Calculated properties

When RbBr2 in C2/m is calculated with HSE06, the calculated band gap is 3.1 eV. We ran MS2 on TaMo2 in P4/mmm, tetragonal and found that its calculated band gap is 0.0 eV. We ran optB88-vdW on RuRh4Ti5 in P4/mmm, tetragonal and found that its calculated band gap is 0.0 eV. When ordered Ge0.5Si5.5C in R3m, rhombohedral (uniaxial strain ∥ [0001]: -2.4%) is calculated with r2SCAN, the calculated band gap is 0.0 eV. We ran r2SCAN on Lu2PdAg in P4/mmm, tetragonal (uniaxial strain ∥ [110]: +1.5%) and found that its calculated band gap is 0.0 eV. When MgVI4 in R-3m (+2.4% uniaxial strain along [11-20]) is calculated with optB88-vdW+U, the calculated band gap is 2.9 eV. Experiment gives InPO4 (Cmcm) a band gap of 3.8 eV. When InPO4 in I-4, tetragonal is calculated with HSE06, the calculated band gap is 5.3 eV. When Ag2Au2SnPbO4 in C2 (+1% biaxial strain in the (001) plane) is calculated with LDA, the calculated band gap is 0.8 eV. When Ca2Rh2Zn in Immm, orthorhombic is calculated with r2SCAN, the calculated band gap is 0.0 eV. We ran WC on In4Al2PSb5 in P3m1, trigonal (under biaxial strain of +1.5% in the (0001) plane) and found that its calculated band gap is 0.0 eV. Measurements on unstrained ZnSnAs2 (chalcopyrite, I-42d) find a band gap of 0.73 eV (at Γ). We ran HSE06 on chalcopyrite ZnSnAs2 (-2.4% [001] uniaxial strain, lateral dimensions fixed) and found that its calculated band gap is 0.7 eV. When HfNb2 in P-62m, hexagonal is calculated with PBEsol+DMFT, the calculated band gap is 0.0 eV. We ran HSE06+D3(BJ) on ZrTi2SnS8 in P2/m, monoclinic (under biaxial strain of +1.5% in the (001) plane) and found that its calculated band gap is 0.6 eV. When Mg2ScTaO6 in R3 (+0.75% biaxial strain in the (0001) plane) is calculated with r2SCAN, the calculated band gap is 4.9 eV. Experiment gives GaP0.6As0.4 (alloy, F-43m) at ambient pressure a band gap of 2.1 eV (300 K). We ran DD-r²SCANH+SOC on ordered GaP0.6As0.4 in Cm, monoclinic (P = 3 GPa) and found that its calculated band gap is 2.0 eV. When Ca2LaTaO6 in C2/m, monoclinic (sheared by +1.12% between the [100] and [010] axes) is calculated with r2SCAN, the calculated band gap is 3.9 eV.